Computed values

Formula & Symmetry & System & Functional & Remark & Result & experiment \\
\hline
β-cristobalite SiO₂ & I4̄2d & nitrogen dopant on an oxygen site, site fraction 1/16 & PBEsol & - & total spin moment per cell 1.001 μ_B; largest local magnetic moment (spin contribution) 0.540 μ_B & - \\
LaTiSi2 & Pmn21 & - & PBEsol & - & formation enthalpy -0.66 eV/atom & - \\
BaSrHf₂O₆ & Imm2 & - & MACE-MPA-0 (machine-learned potential) & - & highest Gamma-point phonon wavenumber of the calculated cell 768.2 1/cm & - \\
Fe2SSe & P4mm & sheet, 1 layer & LDA & doubtful & WF 5.03 eV & - \\
PdNiGe₂ (100) & Pmn2₁ & film 3.5 angstroms in thickness & r2SCAN & - & mean distance to the closest neighbouring atom 2.443 Å; film thickness t from the outermost nuclear positions 2.649 Å; shortest interatomic distance d_min 2.443 Å & - \\
TiNbSi₄ & Amm2 & neutral antisite titanium on the niobium sublattice, 30-atom host supercell & PBE & - & average outward breathing displacement of the defect's nearest neighbours -0.028 Å; maximum displacement of a host atom from its unrelaxed position 0.038 Å & - \\
TaWN₂ & Pmm2 & neutral antisite tungsten on the tantalum sublattice, supercell size: 32 atoms, reference: pure elements & PBE & doubtful: it includes the strain energy of another functional's geometry & E_f 2.18 eV & - \\
trigonal Te (0001) & - & film 15.9 angstroms in thickness & r²SCAN+rVV10 & doubtful: it includes the strain energy of another functional's geometry & surface formation energy 0.59 J m-2 & - \\
CdI2-type MgCl₂ & - & - & PBE+D3(BJ) & - & highest Gamma-point phonon wavenumber of the calculated cell 349.8 1/cm & - \\
MgV₂O₆ (110) & C2/m & film 6.5 angstroms in thickness & LDA & - & VBM depth below vacuum 7.70 eV & - \\
B1 ScN & - & - & PBEsol & - & V/N 11.1 Å^3/atom & volume = 11.39 Å³/atom (diffraction) \\
Si₂GeO₆ & C2 & neutral missing silicon atom, 36-atom host supercell & PBE & - & average outward breathing displacement of the defect's nearest neighbours -0.056 Å; maximum displacement of a host atom from its unrelaxed position 0.525 Å & - \\